Simulation summary

formula; space group; case; measured; method; result
Hf3Os3SiAs2; #189; -; -; a learned potential, harmonic, on a structure that the potential relaxed and DFT didn't; "lowest optical phonon at Γ (negative if imaginary) by a learned potential 50 cm⁻¹; highest phonon at Γ without the LO shift by a learned potential 414 cm⁻¹; lowest phonon among the waves that double the cell (negative if imaginary) by a learned potential -24 cm⁻¹; most imaginary phonon (negative, or 0 if there is none) by a learned potential -24 cm⁻¹; top of the phonon spectrum by a learned potential 419 cm⁻¹"
BaAg2H4; #123; element: Ba; -; PET-MAD, harmonic (on a structure that the potential relaxed and DFT didn't); "lowest optical phonon at Γ (negative if imaginary) by a learned potential 47 cm⁻¹; highest phonon at Γ without the LO shift by a learned potential 1673 cm⁻¹; lowest phonon among the waves that double the cell (negative if imaginary) by a learned potential -266 cm⁻¹; most imaginary phonon (negative, or 0 if there is none) by a learned potential -266 cm⁻¹; top of the phonon spectrum by a learned potential 1673 cm⁻¹"
TaWH4; #123; element: H; -; PET-MAD, harmonic, on a structure that the potential relaxed and DFT didn't; "lowest optical phonon at Γ (negative if imaginary) by a learned potential 51 cm⁻¹; highest phonon at Γ without the LO shift by a learned potential 1377 cm⁻¹; lowest phonon among the waves that double the cell (negative if imaginary) by a learned potential -21 cm⁻¹; most imaginary phonon (negative, or 0 if there is none) by a learned potential -21 cm⁻¹; top of the phonon spectrum by a learned potential 1426 cm⁻¹"
Mg2BeP2; P3m1; -; -; a learned potential, harmonic, on a structure that the potential relaxed and DFT didn't; "lowest optical phonon at Γ (negative if imaginary) by a learned potential 104 cm⁻¹; highest phonon at Γ without the LO shift by a learned potential 565 cm⁻¹; lowest phonon among the waves that double the cell (negative if imaginary) by a learned potential -81 cm⁻¹; most imaginary phonon (negative, or 0 if there is none) by a learned potential -105 cm⁻¹; top of the phonon spectrum by a learned potential 607 cm⁻¹"
RbInP2Se6; #149; element: Rb; -; PET-OMAD, harmonic (on a structure that the potential relaxed and DFT didn't); "lowest optical phonon at Γ (negative if imaginary) by a learned potential -47 cm⁻¹; highest phonon at Γ without the LO shift by a learned potential 446 cm⁻¹; lowest phonon among the waves that double the cell (negative if imaginary) by a learned potential -48 cm⁻¹; most imaginary phonon (negative, or 0 if there is none) by a learned potential -48 cm⁻¹; top of the phonon spectrum by a learned potential 454 cm⁻¹"
NaBe4P3; P4/mmm; element: Na; -; a learned potential, harmonic, on a structure that the potential relaxed and DFT didn't; "lowest optical phonon at Γ (negative if imaginary) by a learned potential 70 cm⁻¹; highest phonon at Γ without the LO shift by a learned potential 639 cm⁻¹; lowest phonon among the waves that double the cell (negative if imaginary) by a learned potential -25 cm⁻¹; most imaginary phonon (negative, or 0 if there is none) by a learned potential -25 cm⁻¹; top of the phonon spectrum by a learned potential 683 cm⁻¹"
HfTiH3; #67; element: H; -; PET-OMat, harmonic (on a structure that the potential relaxed and DFT didn't); "lowest optical phonon at Γ (negative if imaginary) by a learned potential 106 cm⁻¹; highest phonon at Γ without the LO shift by a learned potential 1406 cm⁻¹; lowest phonon among the waves that double the cell (negative if imaginary) by a learned potential 69 cm⁻¹; most imaginary phonon (negative, or 0 if there is none) by a learned potential 0 cm⁻¹; top of the phonon spectrum by a learned potential 1406 cm⁻¹; mean phonon frequency by a learned potential 804 cm⁻¹"
Na2SrSnS4; #42; -; -; a learned potential, harmonic, on a structure that the potential relaxed and DFT didn't; "lowest optical phonon at Γ (negative if imaginary) by a learned potential 54 cm⁻¹; highest phonon at Γ without the LO shift by a learned potential 366 cm⁻¹; lowest phonon among the waves that double the cell (negative if imaginary) by a learned potential 22 cm⁻¹; most imaginary phonon (negative, or 0 if there is none) by a learned potential 0 cm⁻¹; top of the phonon spectrum by a learned potential 397 cm⁻¹; mean phonon frequency by a learned potential 179 cm⁻¹"
ScZr; #221; -; -; a learned potential, harmonic, on a structure that the potential relaxed and DFT didn't; "lowest optical phonon at Γ (negative if imaginary) by a learned potential 189 cm⁻¹; highest phonon at Γ without the LO shift by a learned potential 189 cm⁻¹; lowest phonon among the waves that double the cell (negative if imaginary) by a learned potential -112 cm⁻¹; most imaginary phonon (negative, or 0 if there is none) by a learned potential -112 cm⁻¹; top of the phonon spectrum by a learned potential 191 cm⁻¹"
LaIO4; #9; -; -; a learned potential, harmonic, on a structure that the potential relaxed and DFT didn't; "lowest optical phonon at Γ (negative if imaginary) by a learned potential 42 cm⁻¹; highest phonon at Γ without the LO shift by a learned potential 831 cm⁻¹; lowest phonon among the waves that double the cell (negative if imaginary) by a learned potential 24 cm⁻¹; most imaginary phonon (negative, or 0 if there is none) by a learned potential 0 cm⁻¹; top of the phonon spectrum by a learned potential 849 cm⁻¹; mean phonon frequency by a learned potential 324 cm⁻¹"
MgZn; Pm-3m; -; -; a learned potential, harmonic, on a structure that the potential relaxed and DFT didn't; "lowest optical phonon at Γ (negative if imaginary) by a learned potential 204 cm⁻¹; highest phonon at Γ without the LO shift by a learned potential 204 cm⁻¹; lowest phonon among the waves that double the cell (negative if imaginary) by a learned potential -17 cm⁻¹; most imaginary phonon (negative, or 0 if there is none) by a learned potential -17 cm⁻¹; top of the phonon spectrum by a learned potential 249 cm⁻¹"
CsK3Te2; #63; element: Cs; -; a learned potential, harmonic, on a structure that the potential relaxed and DFT didn't; "lowest optical phonon at Γ (negative if imaginary) by a learned potential -46 cm⁻¹; highest phonon at Γ without the LO shift by a learned potential 170 cm⁻¹; lowest phonon among the waves that double the cell (negative if imaginary) by a learned potential -46 cm⁻¹; most imaginary phonon (negative, or 0 if there is none) by a learned potential -46 cm⁻¹; top of the phonon spectrum by a learned potential 175 cm⁻¹"
Nb2Sn; #62; element: Sn; -; a learned potential, harmonic, on a structure that the potential relaxed and DFT didn't; "lowest optical phonon at Γ (negative if imaginary) by a learned potential 91 cm⁻¹; highest phonon at Γ without the LO shift by a learned potential 234 cm⁻¹; lowest phonon among the waves that double the cell (negative if imaginary) by a learned potential 50 cm⁻¹; most imaginary phonon (negative, or 0 if there is none) by a learned potential 0 cm⁻¹; top of the phonon spectrum by a learned potential 244 cm⁻¹; mean phonon frequency by a learned potential 167 cm⁻¹"
YNi2Pt3; Imma; element: Y; -; a learned potential, harmonic, on a structure that the potential relaxed and DFT didn't; "lowest optical phonon at Γ (negative if imaginary) by a learned potential 18 cm⁻¹; highest phonon at Γ without the LO shift by a learned potential 307 cm⁻¹; lowest phonon among the waves that double the cell (negative if imaginary) by a learned potential 9 cm⁻¹; most imaginary phonon (negative, or 0 if there is none) by a learned potential 0 cm⁻¹; top of the phonon spectrum by a learned potential 318 cm⁻¹; mean phonon frequency by a learned potential 149 cm⁻¹"
Sr2ZnAlGe2; #187; -; -; PET-OMAD, harmonic (on a structure that the potential relaxed and DFT didn't); "lowest optical phonon at Γ (negative if imaginary) by a learned potential 66 cm⁻¹; highest phonon at Γ without the LO shift by a learned potential 354 cm⁻¹; lowest phonon among the waves that double the cell (negative if imaginary) by a learned potential 44 cm⁻¹; most imaginary phonon (negative, or 0 if there is none) by a learned potential 0 cm⁻¹; top of the phonon spectrum by a learned potential 354 cm⁻¹; mean phonon frequency by a learned potential 151 cm⁻¹"
LiYSe2; #156; -; -; a learned potential, harmonic, on a structure that the potential relaxed and DFT didn't; "lowest optical phonon at Γ (negative if imaginary) by a learned potential -11 cm⁻¹; highest phonon at Γ without the LO shift by a learned potential 470 cm⁻¹; lowest phonon among the waves that double the cell (negative if imaginary) by a learned potential -11 cm⁻¹; most imaginary phonon (negative, or 0 if there is none) by a learned potential -11 cm⁻¹; top of the phonon spectrum by a learned potential 470 cm⁻¹"
Na2AgVSe4; #121; element: Na; -; a learned potential, harmonic, on a structure that the potential relaxed and DFT didn't; "lowest optical phonon at Γ (negative if imaginary) by a learned potential 51 cm⁻¹; highest phonon at Γ without the LO shift by a learned potential 328 cm⁻¹; lowest phonon among the waves that double the cell (negative if imaginary) by a learned potential 19 cm⁻¹; most imaginary phonon (negative, or 0 if there is none) by a learned potential 0 cm⁻¹; top of the phonon spectrum by a learned potential 361 cm⁻¹; mean phonon frequency by a learned potential 136 cm⁻¹"
GaAl2; #166; -; -; a learned potential, harmonic, on a structure that the potential relaxed and DFT didn't; "lowest optical phonon at Γ (negative if imaginary) by a learned potential 34 cm⁻¹; highest phonon at Γ without the LO shift by a learned potential 311 cm⁻¹; lowest phonon among the waves that double the cell (negative if imaginary) by a learned potential 22 cm⁻¹; most imaginary phonon (negative, or 0 if there is none) by a learned potential 0 cm⁻¹; top of the phonon spectrum by a learned potential 311 cm⁻¹; mean phonon frequency by a learned potential 171 cm⁻¹"
SI2Cl2; #13; -; -; a learned potential, harmonic, on a structure that the potential relaxed and DFT didn't; "lowest optical phonon at Γ (negative if imaginary) by a learned potential 26 cm⁻¹; highest phonon at Γ without the LO shift by a learned potential 527 cm⁻¹; lowest phonon among the waves that double the cell (negative if imaginary) by a learned potential -15 cm⁻¹; most imaginary phonon (negative, or 0 if there is none) by a learned potential -15 cm⁻¹; top of the phonon spectrum by a learned potential 527 cm⁻¹"
Bi3OTe2; P-3m1; -; -; a learned potential, harmonic, on a structure that the potential relaxed and DFT didn't; "lowest optical phonon at Γ (negative if imaginary) by a learned potential -104 cm⁻¹; highest phonon at Γ without the LO shift by a learned potential 267 cm⁻¹; lowest phonon among the waves that double the cell (negative if imaginary) by a learned potential -122 cm⁻¹; most imaginary phonon (negative, or 0 if there is none) by a learned potential -122 cm⁻¹; top of the phonon spectrum by a learned potential 267 cm⁻¹"
SrAl2Si2O8; P21; element: Sr; -; a learned potential, harmonic, on a structure that the potential relaxed and DFT didn't; "lowest optical phonon at Γ (negative if imaginary) by a learned potential 51 cm⁻¹; highest phonon at Γ without the LO shift by a learned potential 1138 cm⁻¹; lowest phonon among the waves that double the cell (negative if imaginary) by a learned potential 46 cm⁻¹; most imaginary phonon (negative, or 0 if there is none) by a learned potential 0 cm⁻¹; top of the phonon spectrum by a learned potential 1179 cm⁻¹; mean phonon frequency by a learned potential 500 cm⁻¹"
PbBi3F2; #164; -; -; a learned potential, harmonic, on a structure that the potential relaxed and DFT didn't; "lowest optical phonon at Γ (negative if imaginary) by a learned potential 13 cm⁻¹; highest phonon at Γ without the LO shift by a learned potential 339 cm⁻¹; lowest phonon among the waves that double the cell (negative if imaginary) by a learned potential 7 cm⁻¹; most imaginary phonon (negative, or 0 if there is none) by a learned potential 0 cm⁻¹; top of the phonon spectrum by a learned potential 377 cm⁻¹; mean phonon frequency by a learned potential 110 cm⁻¹"
MgCl2; #58; -; -; a learned potential, harmonic, on a structure that the potential relaxed and DFT didn't; "lowest optical phonon at Γ (negative if imaginary) by a learned potential 65 cm⁻¹; highest phonon at Γ without the LO shift by a learned potential 325 cm⁻¹; lowest phonon among the waves that double the cell (negative if imaginary) by a learned potential 75 cm⁻¹; most imaginary phonon (negative, or 0 if there is none) by a learned potential 0 cm⁻¹; top of the phonon spectrum by a learned potential 413 cm⁻¹; mean phonon frequency by a learned potential 198 cm⁻¹"
ZrO2; #141; -; ZrO2 (monoclinic, P21/c): highest zone-centre phonon = 757 cm⁻¹ (highest Raman-active mode, Raman spectroscopy); PET-MAD, harmonic (on a structure that the potential relaxed and DFT didn't); "lowest optical phonon at Γ (negative if imaginary) by a learned potential 122 cm⁻¹; highest phonon at Γ without the LO shift by a learned potential 614 cm⁻¹; lowest phonon among the waves that double the cell (negative if imaginary) by a learned potential -2 cm⁻¹; top of the phonon spectrum by a learned potential 815 cm⁻¹"
LaRe5Ge3; P4/mmm; element: Ge; -; a learned potential, harmonic, on a structure that the potential relaxed and DFT didn't; "lowest optical phonon at Γ (negative if imaginary) by a learned potential -108 cm⁻¹; highest phonon at Γ without the LO shift by a learned potential 249 cm⁻¹; lowest phonon among the waves that double the cell (negative if imaginary) by a learned potential -117 cm⁻¹; most imaginary phonon (negative, or 0 if there is none) by a learned potential -117 cm⁻¹; top of the phonon spectrum by a learned potential 267 cm⁻¹"
CsTa2O5H; #109; -; -; a learned potential, harmonic, on a structure that the potential relaxed and DFT didn't; "lowest optical phonon at Γ (negative if imaginary) by a learned potential 43 cm⁻¹; highest phonon at Γ without the LO shift by a learned potential 1558 cm⁻¹; lowest phonon among the waves that double the cell (negative if imaginary) by a learned potential 31 cm⁻¹; most imaginary phonon (negative, or 0 if there is none) by a learned potential 0 cm⁻¹; top of the phonon spectrum by a learned potential 1627 cm⁻¹; mean phonon frequency by a learned potential 413 cm⁻¹"
KAg2As; #129; -; -; a learned potential, harmonic, on a structure that the potential relaxed and DFT didn't; "lowest optical phonon at Γ (negative if imaginary) by a learned potential 40 cm⁻¹; highest phonon at Γ without the LO shift by a learned potential 236 cm⁻¹; lowest phonon among the waves that double the cell (negative if imaginary) by a learned potential 25 cm⁻¹; most imaginary phonon (negative, or 0 if there is none) by a learned potential 0 cm⁻¹; top of the phonon spectrum by a learned potential 239 cm⁻¹; mean phonon frequency by a learned potential 115 cm⁻¹"
Ba3ZrTi2O9; #164; -; -; a learned potential, harmonic, on a structure that the potential relaxed and DFT didn't; "lowest optical phonon at Γ (negative if imaginary) by a learned potential -145 cm⁻¹; highest phonon at Γ without the LO shift by a learned potential 798 cm⁻¹; lowest phonon among the waves that double the cell (negative if imaginary) by a learned potential -107 cm⁻¹; most imaginary phonon (negative, or 0 if there is none) by a learned potential -145 cm⁻¹; top of the phonon spectrum by a learned potential 801 cm⁻¹"
Na5ZrP3O12; #155; -; -; PET-MAD, harmonic, on a structure that the potential relaxed and DFT didn't; "lowest optical phonon at Γ (negative if imaginary) by a learned potential -71 cm⁻¹; highest phonon at Γ without the LO shift by a learned potential 1151 cm⁻¹; lowest phonon among the waves that double the cell (negative if imaginary) by a learned potential -81 cm⁻¹; most imaginary phonon (negative, or 0 if there is none) by a learned potential -81 cm⁻¹; top of the phonon spectrum by a learned potential 1180 cm⁻¹"
GdIrH2; #63; element: H; -; a learned potential, harmonic, on a structure that the potential relaxed and DFT didn't; "lowest optical phonon at Γ (negative if imaginary) by a learned potential 93 cm⁻¹; highest phonon at Γ without the LO shift by a learned potential 1835 cm⁻¹; lowest phonon among the waves that double the cell (negative if imaginary) by a learned potential 52 cm⁻¹; most imaginary phonon (negative, or 0 if there is none) by a learned potential 0 cm⁻¹; top of the phonon spectrum by a learned potential 1841 cm⁻¹; mean phonon frequency by a learned potential 669 cm⁻¹"
Na3AlF6; #146; -; Na3AlF6 (P21/c): highest zone-centre phonon = 608 cm⁻¹ (powder, 295 K, ATR infrared); a learned potential, harmonic, on a structure that the potential relaxed and DFT didn't; "lowest optical phonon at Γ (negative if imaginary) by a learned potential 107 cm⁻¹; highest phonon at Γ without the LO shift by a learned potential 591 cm⁻¹; lowest phonon among the waves that double the cell (negative if imaginary) by a learned potential 70 cm⁻¹; most imaginary phonon (negative, or 0 if there is none) by a learned potential 0 cm⁻¹; top of the phonon spectrum by a learned potential 682 cm⁻¹; mean phonon frequency by a learned potential 294 cm⁻¹"
CaTaO4H; #36; -; -; a learned potential, harmonic, on a structure that the potential relaxed and DFT didn't; "lowest optical phonon at Γ (negative if imaginary) by a learned potential 77 cm⁻¹; highest phonon at Γ without the LO shift by a learned potential 3803 cm⁻¹; lowest phonon among the waves that double the cell (negative if imaginary) by a learned potential -118 cm⁻¹; most imaginary phonon (negative, or 0 if there is none) by a learned potential -119 cm⁻¹; top of the phonon spectrum by a learned potential 3812 cm⁻¹"